## alpha-Li₃N, (10-10) biaxial strain, ε = -1.5%
DFT (PBE) results
mean electronic relative permittivity: 5.848

## TiAsCl (P3m1)
PBE+D3(BJ) results
remark: doubtful
mean electronic relative permittivity: 19.31

## Be2 Li2 S1 Si1 (P4mm)
RPBE results
remark: doubtful
mean electronic relative permittivity: 9.615

## MgZnO₂ (magnesium zinc oxide) (P3m1)
PBE+D3(BJ) results
mean electronic relative permittivity: 3.773
long-wavelength refractive index (mean over directions): 1.942

## KRbSn₂O₃ (potassium rubidium tin oxide) (R-3m)
DFT-LDA results
remark: doubtful
mean electronic relative permittivity: 5.816

## Cd2 Mg1 S1 Te2 (Imm2), (100) biaxial strain, ε = +1%
DFT (PBE) results
remark: doubtful
mean electronic relative permittivity: 7.198
long-wavelength refractive index (mean over directions): 2.683

## chalcopyrite AgAlTe₂, (001) biaxial strain, ε = +0.75%
DFT (PBE) results
remark: doubtful
mean electronic relative permittivity: 8.837
long-wavelength refractive index (mean over directions): 2.973

## LaAlO₃ (lanthanum aluminum oxide) (Imma)
DFT (PBE) results
mean electronic relative permittivity: 4.704
long-wavelength refractive index (mean over directions): 2.169
measured: LaAlO3 (R-3c): refractive index 2 (single crystal, at 611 nm); LaAlO3 (phase not stated): electronic permittivity 4

## Cd1 Pb1 Se1 Te1 (P3m1)
DFT (PBE) results
remark: doubtful
mean electronic relative permittivity: 8.191
long-wavelength refractive index (mean over directions): 2.862

## defect chalcopyrite CdGa₂Te₄
DFT (PBE) results
remark: doubtful
mean electronic relative permittivity: 10.04
long-wavelength refractive index (mean over directions): 3.168
measured: refractive index 3 (spectroscopic ellipsometry)

## S1 Se1 Zn2 (P3m1), (0001) biaxial strain, ε = -4.5%
DFT (PBE) results
remark: doubtful
mean electronic relative permittivity: 6.568

## Sr₂SnPbO₆ (strontium tin lead oxide) (I4/m)
DFT (PBEsol) results
remark: doubtful
mean electronic relative permittivity: 5.498
long-wavelength refractive index (mean over directions): 2.345

## InAlN₂ (indium aluminum nitride) (P3m1), uniaxially strained by -1% along [0001]
DFT (PBEsol) results
remark: doubtful
mean electronic relative permittivity: 6.278

## LiGaO₂ (lithium gallium oxide) (P3m1)
DFT (PBE) results
remark: doubtful
mean electronic relative permittivity: 3.826
long-wavelength refractive index (mean over directions): 1.956
measured: LiGaO2 (Pna21): electronic permittivity 3.02 (along c, by spectroscopic ellipsometry), refractive index 1.7791 (single crystal, at 500 nm, greatest principal value)

## 2H-SnS₂ (P-3m1), external pressure of 6 GPa
DFT-LDA results
remark: doubtful
mean electronic relative permittivity: 11.38
measured: SnS2 (P-3m1) at ambient pressure: electronic permittivity 5.7 (along c, infrared reflectivity)

## ScAlIn2N4 (P2/m)
DFT (PBE) results
remark: doubtful
mean electronic relative permittivity: 8.895

## InGa3P4 (R3m), -1.5% biaxial strain in the (0001) plane
DFT (PBEsol) results
remark: doubtful
mean electronic relative permittivity: 10.84
long-wavelength refractive index (mean over directions): 3.292

## B2 N3 Sc1 (P3m1)
r2SCAN meta-GGA results
mean electronic relative permittivity: 6.867
long-wavelength refractive index (mean over directions): 2.620

## 3C-SiC (F-43m)
PW91 results
mean electronic relative permittivity: 6.965
long-wavelength refractive index (mean over directions): 2.639
birefringence (extraordinary less ordinary index): 0.000
measured: electronic permittivity 6.52, refractive index 2.7 (3C, at 500 nm); SiC (6-layer polytype, P63mc): size of the birefringence 0.043 (at 589 nm, Thibault's sodium-light value)

## zinc-blende GeC (F-43m), +2% biaxial strain in the (001) plane
DFT-LDA results
mean electronic relative permittivity: 8.110
long-wavelength refractive index (mean over directions): 2.848
birefringence (extraordinary less ordinary index): -0.054

## rock-salt LiI
PBE+D3 results
mean electronic relative permittivity: 4.247
long-wavelength refractive index (mean over directions): 2.061
birefringence (extraordinary less ordinary index): 0.000
measured: electronic permittivity 3.8, refractive index 1.955 (NaCl type, at 589 nm, 291 K)

## LaYO3 (P3m1), -3.6% biaxial strain in the (11-20) plane
DFT (PBEsol) results
mean electronic relative permittivity: 4.740
long-wavelength refractive index (mean over directions): 2.177

## Mg₂CdZnO₄ (magnesium cadmium zinc oxide) (P3m1), external pressure of 6 GPa
PBE+U results
remark: doubtful
mean electronic relative permittivity: 4.048

## rutile TiO₂
DFT-LDA results
mean electronic relative permittivity: 8.049
long-wavelength refractive index (mean over directions): 2.837
measured: electronic permittivity 7.37 (rutile, weighted mean over directions), refractive index 2.9 (rutile, larger of the two principal indices)